Computed values

| crystal | space group | system | lab value | theory | remark | magnetic moment per atom [μB per atom] |
|---|---|---|---|---|---|---|
| CeNO4 | Cmcm | -1.5% uniaxial strain along [100] | - | DFT (PBE) | - | 0.2 |
| RuIr2VO8 | Cmm2 | on the lattice of RuIr2NbO8 | - | revPBE | - | 0.1 |
| KNi3F7 | Imma | - | - | r2SCAN meta-GGA | - | 0.0 |
| La₄Co₂InGe₄ | C2/m | - | - | DFT (PBE) | - | 0.2 |
| MnNiP | P6̄2m | (112̄0) in-plane biaxial strain of +1.6% | - | DFT (PBE) | - | 0.8 |
| Cu₂Cl₃ | R3̄c | - | - | PBE+D3(BJ) | - | 0.2 |
| NaY₂FeO₆ | R3̄ | +1.5% strain applied along the [0001] axis | - | PBEsol+U | - | 0.3 |
| CdMnTe₂ | Cmmm | - | - | PBE+rVV10L+U | - | 0.0 |
| ZrVN2 | P4/mmm | - | - | MS2 | - | 0.5 |
| L12 PtFe₃ | Pm3̄m | - | saturation moment per atom 2.24 μB (Cu3Au type, 0 K, ordered state) | r2SCAN meta-GGA | - | 2.3 |
| Sc₂RuBiO₆ | R3 | (0001) in-plane biaxial strain of +1.5% | - | DFT (PBEsol) | doubtful: the smearing may have much effect on the result | 0.1 |
| Ca₂MnOsO₆ | I4/m | - | - | PBE+U | - | 0.3 |
| MnNiB₂P₂ | Pm | (010) in-plane biaxial strain of +2.4% | - | DFT (PBEsol) | - | 0.3 |
| RuCoPtAl₃ | P4mm | - | - | vdW-DF2 | - | 0.1 |
| Ba₂Fe₄P₃Br₃ | Amm2 | -3% strain applied along the [100] axis | - | DFT (PBEsol) | - | 0.8 |
| ZrTaCoSi₂ | I4̄m2 | (001) in-plane biaxial strain of -3% | - | DFT (PBE) | - | 0.3 |
| magnetite (Fe₃O₄) | Fd3̄m | - | saturation moment per atom 0.586 μB (approximate) | DFT (PBEsol) | - | 0.6 |
| Fe7Ni | C2/m | - | - | LDA (VWN) | - | 2.2 |
| FeNi₂ | I4/mmm | - | FeNi2 (alloy, Fm-3m): saturation moment per atom 1.444 μB (2 K, SQUID) | DFT (PBE) | - | 1.3 |
| Mn₃SnAs | R3̄m | - | - | r2SCAN meta-GGA | not the ground state | 0.0 |
| MnFePtNi | Pmmm | +3% (010) biaxial strain, out-of-plane dimension fixed | - | DFT (PBE) | not the ground state | 1.6 |
| TaVS₄ | P6̄m2 | - | - | DFT-LDA | - | 0.1 |
| K₃Mn₂FeF₉ | P6₃/mmc | - | - | r2SCAN meta-GGA | - | 0.0 |
| MnPdNi₂ | Pmmm | using the MnFeNi₂ cell parameters | - | DFT (PBE) | - | 0.0 |
| Ni₃Zn₅O₈ | P3m1 | - | - | PBE+U | - | 0.4 |
| CoZnO₂ | R3̄m | R3̄m symmetry prior to optimization | - | DFT (PBE) | - | 0.7 |
| cubic Co₃O₄ | - | - | - | DFT (PBE) | not the ground state | 0.4 |
| CuFeC₂O₆ | R3̄ | (0001) in-plane biaxial strain of -0.75% | - | DFT (PBE) | - | 0.5 |
| TlCrRhO₄ | C2/c | - | - | PBE+U | - | 0.0 |
| MnFe₂PdNi₁₂ | R3̄m | - | - | optB88-vdW | - | 1.0 |
| FeCo₂NiB₂ | Cm | (010) in-plane biaxial strain of +2% | - | DFT (PBEsol) | doubtful | 0.7 |
| TaVO4 | P21/c | on the lattice of TaNbO4 | - | LAK | - | 0.3 |